formula, space group, case, theory, remark, result, experimental value
ordered Na0.5Li2.5TeF, "I4/mmm, tetragonal", -, DFT (PBEsol), -, compression modulus 40 GPa, -
Mn-Rh-Ni-Ga compound MnRhNiGa, "F-43m, cubic", "neutral Rh monovacancy, 32-atom supercell", DFT (r2SCAN), -, average nearest-neighbor outward relaxation at the defect site -0.126 Å; maximum displacement of a host atom from its unrelaxed position 0.178 Å, -
Ba3CaFe2O9 (barium calcium iron oxide), "P-3m1, trigonal", "Fe-site Cu, 1 in every 6 substituted", PBEsol+DMFT, -, largest long-lived d-shell local moment in the paramagnetic state 2.903 μB; largest instantaneous d-shell magnetic moment 3.167 μB, -
Co-Ni-Al compound Co2NiAl3, "P3m1, trigonal", -, DFT (r2SCAN), doubtful, modulus of rigidity (Hill average) 39.01 GPa; Young's modulus E in the Hill approximation 107.1 GPa; second-order elastic constant C11 191.4 GPa; second-order elastic constant C12 145.9 GPa; second-order elastic constant C13 93.06 GPa; second-order elastic constant C33 211.4 GPa, -
B5As3Sb2, "C2, monoclinic", -, DFT (LDA), -, effective mass of electrons 0.28 m0, -
Mo4C3 (molybdenum carbide), "R3m, rhombohedral", "neutral Mo monovacancy (site 3 of 4), Mo-rich environment, 28 atoms per supercell", r2SCAN+SOC, doubtful: it includes the strain energy of another functional's geometry, E_f 2.40 eV, -
Sr2SnO4 (strontium tin oxide), "Pbam, orthorhombic", -, B3PW91, -, theoretical width of the largest electronic gap close to E_F 4.423 eV; theoretical ε(lowest unoccupied) − ε(highest occupied) 4.423 eV, "Sr2SnO4 (Cmce): optical gap = 4.6 eV (roughly, at an unstated temperature, by optical absorption)"
Co-Pt-Cu compound CoPt2Cu, "P4/mmm, tetragonal", "(110) slab, film 3.8 angstroms in thickness", DFT (PBEsol), -, E_surf 2.39 J/m2, -